DFT results

## Gd3O4Cl (R-3m)
DFT-r2SCAN results
mass density: 7.17 g cm⁻³
crystal binding energy relative to isolated atoms: 6.64 eV per atom

## AcMg2Pd2 (P4/nmm)
DFT-r2SCAN results
cell volume per atom: 22.8 Å^3/atom

## K3Na3La4O9 (R3m), element: Na, temperature: 600, vacancies: 2
PET-MAD, by classical dynamics results
remark: an upper limit
base-10 logarithm of the sodium tracer diffusivity D* (or its upper bound) at 600 K and 2% vacancies on the Na sublattice, by MD using a universal MLIP: -5.55 cm²/s
log₁₀ σ_Na (ionic, 600 K, 2% of Na sites vacant, universal-potential MD, value or upper limit): -1.12 S/cm

## MgGa2Se4 (P-3m1)
HSE06+D3 results
calculated Eg^dir: 1.38 eV
mass density: 4.92 g cm⁻³
E_hull (compound itself excluded from the hull): 6 meV/atom
experimental value: MgGa2Se4 (defect chalcopyrite-like, tetragonal, I-4): band gap 2.96 eV (powder, 300 K, UV-Vis-NIR diffuse reflectance)

## LuCuAs2(1 1 2) surface (P4/nmm)
learned potential, on a structure that it relaxed and DFT didn't results
E_ads(H) from an ML potential on its own relaxed geometry without DFT relaxation: -0.24 eV
adsorption energy of CH3 predicted by a machine-learned interatomic potential on its own optimized structure, with no DFT optimization: 0.61 eV
adsorption energy difference (H minus CH3) from a machine-learning interatomic potential at its own optimized geometry without DFT reoptimization: -0.84 eV

## Hg3CdTe4 (P-43m)
DFT-PBE results
calculated band gap Eg: 0.00 eV

## CrNiSi2 (P2_1)
DFT-r2SCAN results
mass density: 6.05 g cm⁻³
crystal binding energy relative to isolated atoms: 4.66 eV per atom
total DOS at the Fermi energy: 0.276 per eV per atom

## ZnTe:P ([P] = 10^18 cm⁻³, growth temperature 900 °C, anion share 0.4)
r²SCAN results
log₁₀ of the hole density in cm⁻³: 18.22
μ − μ_sat: -0.937 eV

## PbSnI4 (C2/m)
r²SCAN+rVV10 results
mass density: 5.53 g cm⁻³
E_hull (compound itself excluded from the hull): 2 meV/atom
crystal binding energy relative to isolated atoms: 2.69 eV per atom

## TlCuF3 (I4/mcm)
DFT-r2SCAN results
magnetic moment per atom: 0.00 Bohr magnetons per atom

## RbInMo2O8 (P-3m1)
DFT-r2SCAN results
formation energy from the elements: -2.14 eV per atom

## BiInO3 (Pnma)
DFT-r2SCAN results
mass density: 8.99 g cm⁻³
E_hull (compound itself excluded from the hull): 36 meV/atom
crystal binding energy relative to isolated atoms: 4.17 eV per atom

## AcAlSi (P-6m2), (10-11) surface
DFT-r2SCAN results
surface energy σ: 0.92 J/m^2

## Tm3Ni2In4 (P-62m)
DFT-r2SCAN results
mass density: 9.40 g cm⁻³
E_hull (compound itself excluded from the hull): 118 meV/atom
total DOS at the Fermi energy: 0.32 per eV per atom

## Na2HgCl4 (Pbam)
r²SCAN+rVV10 results
mass density: 3.93 g cm⁻³
E_hull (compound itself excluded from the hull): 16 meV/atom
crystal binding energy relative to isolated atoms: 2.75 eV per atom

## Pt2CuZn(1 0 1) surface (P4/mmm)
DFT-r2SCAN results
surface energy σ: 1.86 J/m^2